Simulation summary

## monoclinic TaNb₅C₃Te₆ (Cm)
r2SCAN+D3(BJ) results
average DOS within approximately ±0.4 eV of the Fermi level: 0.293 states/eV per atom
modulus of rigidity (Hill average): 30.93 GPa
isotropic Young's modulus in the Voigt–Reuss–Hill (VRH) scheme: 79.17 GPa
polycrystalline Poisson's ratio ν (Hill average): 0.280

## cubic Ba₂UCdO₆ (Fm-3m)
r2SCAN results
formation energy from the elements: -3.0 eV atom⁻¹

## triclinic Sc₂InGa₂N₅ (P-1), P-1 order with 56% unlike pairs
PET-OMAD-S (machine-learned potential) results
transverse sound velocity vt of the polycrystalline aggregate: 4.255 km/s
elastic-constant Debye temperature TD: 635.6 K

## cubic Mn₃Pt (Pm-3m), spins parallel
PBEsol results
average DOS within approximately ±0.2 eV of the Fermi level: 1.255 states/eV per atom
average electron speed at the Fermi level: 3.411 10⁵ m/s
near-EF spin polarization: 16.34 %
maximum site-projected spin moment: 0.486 μB
measured: Mn3Pt (Pm-3m): ordered moment = 3 μB (for Mn, give or take 0.3, at 77 K, by neutron diffraction, on a powder)

## tetragonal NbW₄Cr₅ (P4/mmm)
r2SCAN+rVV10 results
average DOS within approximately ±0.2 eV of the Fermi level: 0.603 states/eV per atom

## ScY6GaN8 (P3m1)
HSE06 results
calculated energy band gap: 2.1 eV

## C12H8AuN5O3 (C2), +0.75% biaxial strain in the (001) plane
rVV10 results
calculated minimum direct band gap: 1.228 eV

## PdSi3P4 (I-42m)
PBEsol results
formation energy from the elements: -0.2 eV atom⁻¹

## trigonal Mg₄Zn₂Se₅Te (P3m1)
PBEsol results
formation energy from the elements: -0.9 eV atom⁻¹

## C28H22O2S4 (P21/c), at 2 GPa
r2SCAN+D3(BJ) results
frequency of the lowest Γ-point optical mode (negative values denote imaginary frequencies): 15.48 cm⁻¹

## AgCd2InSe4 (Cm)
vdW-DF-C09 results
V/N: 28 Å^3/atom

## CdSn4S2Te3 (I4/mmm)
PET-MAD-S 1.6 (machine-learned potential) results
V/N: 29 Å^3/atom